Benchmark for ZrPtGe (Pnma)

Volume: calculated: PET-MAD-S 1.6 (machine-learned potential) 17.17 Å³/atom; r²SCAN+D3(BJ)-ATM 16.99 Å³/atom; PET-OMat-S (machine-learned potential) 17.4 Å³/atom; DFT-r2SCAN 17.13 Å³/atom; PET-OMAD-S (machine-learned potential) 16.77 Å³/atom; HSEsol 16.62 Å³/atom; r²SCAN+rVV10 16.97 Å³/atom; DFT-PBEsol 16.79 Å³/atom; DFT-HSE06 16.99 Å³/atom; r²SCAN+SOC 17.1 Å³/atom; DFT-PBE 17.39 Å³/atom; r²SCAN+D4 17.01 Å³/atom; MACE-MPA-0 (machine-learned potential) 17.36 Å³/atom | measured: 16.91 Å³/atom (295 K, diffraction)